Computed values

| Compound | Symmetry | Case | Method | Remark | Result | measured |
|---|---|---|---|---|---|---|
| AuBr3 | No. 2 | P = 3 GPa | DD-RSH-CAM | - | calculated E_gap 1.55 eV | - |
| In2Ga2BN5 | No. 160 | - | DFT (PBEsol) | - | calculated direct band gap 0.418 eV | - |
| Ba2Ta2O7 | No. 63 | P = 20 GPa | PET-MAD-S 1.6 (machine-learned potential) | - | volume per atom 12.7 A^3/atom | - |
| ordered In0.75Al0.25Sb0.75As0.25 | No. 8 | - | DFT (PBEsol) | - | volume per atom 31.4 A^3/atom | - |
| MgAg2GeS4 | No. 121 | - | r2SCANh | - | calculated direct band gap 1.996 eV | - |
| hcp Rh | - | P = 8 GPa | r2SCAN+rVV10 | - | volume per atom 13.3 A^3/atom | Rh (Fm-3m) at ambient pressure: volume = 13.75 Å³/atom (diffraction) |
| GaAl2N3 | I4/mmm | +0.8% biaxial strain in the (001) plane | DFT (PBEsol) | - | volume per atom 8.7 A^3/atom | - |
| Lu4C2SbAs | No. 187 | - | MS-PBEl | - | formation energy -0.77 eV/atom | - |
| CuZnHgBSe4 | I-4 | - | MACE-MPA-0 (machine-learned potential) | - | formation energy -0.27 eV/atom | - |
| Sc3NiCu2 | No. 65 | - | DFT (PBEsol) | without LO-TO splitting | top zone-centre optical mode 241 1/cm | - |
| Cs2Bi2O5 | No. 1 | - | evGW0@r2SCAN | - | calculated direct band gap 3.479 eV | - |
| Sr2Cd3O5 | Immm | - | DFT (PBEsol) | - | lowest optical-branch frequency at the BZ center (negative for an imaginary mode) -155.1 1/cm | - |